Calculated properties

With PBE, we obtain for the (111) surface of L12 Pd3Sn in No. 221 (7.0 Å slab) an electron work function of 4.69 eV.
Calculations on Ta-site Ti (Ti_Ta) in ordered Ta0.5Nb0.5As in No. 44 (biaxial ε∥ = +0.5% on (001) ≡ {001}_tet, 11.1% Ti) with PBEsol yield a cell length a of 3.442 Å, a lattice parameter b of 3.460 Å, a length of lattice vector c of 11.55 Å, an avg. dopant–NN distance (6 neighbors) of 2.588 Å and a relative change in volume per atom of 0.015 %.
With PBE, we obtain for Al2CoPt in No. 123 a mean atomic volume of 13.2 Å³ per atom.
Calculations on the (100) surface of TiNiGe2 in Pmn21 (3.9 Å film) with LDA (remark: doubtful: it includes the strain energy of another functional's geometry) yield a surface energy of 1.38 J m-2.
Calculations on Al2CoIr in No. 123 with CHGNet 0.3.0 (machine-learned potential) yield a mean atomic volume of 12.7 Å³ per atom.
Calculations on L12 Ag3In with r²SCAN+rVV10 (remark: doubtful) yield a density of states N(E) averaged over approximately EF ± 0.4 eV of 0.302 states/eV per atom.
With PBE, we obtain for a neutral C-on-Si antisite (site 1 of 2) in NbSi2C3 in P3m1 (24-atom cell, from the pure elements) (remark: doubtful: it includes the strain energy of another functional's geometry) an energy of formation of 3.47 eV.
With GFN1-xTB (tight binding), we obtain for Nb-site In (In_Nb) in NbS2Se2W in No. 156 (1 out of 4) (remark: doubtful: it relaxed to a cell whose proportions differ from the given one's by over 8%) a density of states N(E) averaged over approximately EF ± 0.4 eV of 0.514 states/eV per atom.
Calculations on the (100) surface of ordered InP0.6As0.4 in No. 119 (6.4 Å slab) with PBE yield a surface energy of 0.56 J m-2.
Calculations on Mo-site vanadium (site 1 of 3) in B6Mo5 in No. 65 (20% V-doped) with r2SCAN yield a cell length a of 3.059 Å, a lattice parameter b of 22.12 Å, a length of lattice vector c of 3.128 Å, an avg. dopant–NN distance (7 neighbors) of 2.293 Å and a relative change in volume per atom of -2.327 %.
Calculations on a neutral Al-on-In antisite in In2GaAlO6 in P-6m2 (30-atom cell, from the pure elements) with MACE-MPA-0 (machine-learned potential) yield an energy of formation of -2.83 eV.
With PET-OMat-S (machine-learned potential), we obtain for Co in Im-3m a mean atomic volume of 11.0 Å³ per atom. Experiment gives Co (Fm-3m) a volume of 11.13 Å³/atom (diffraction).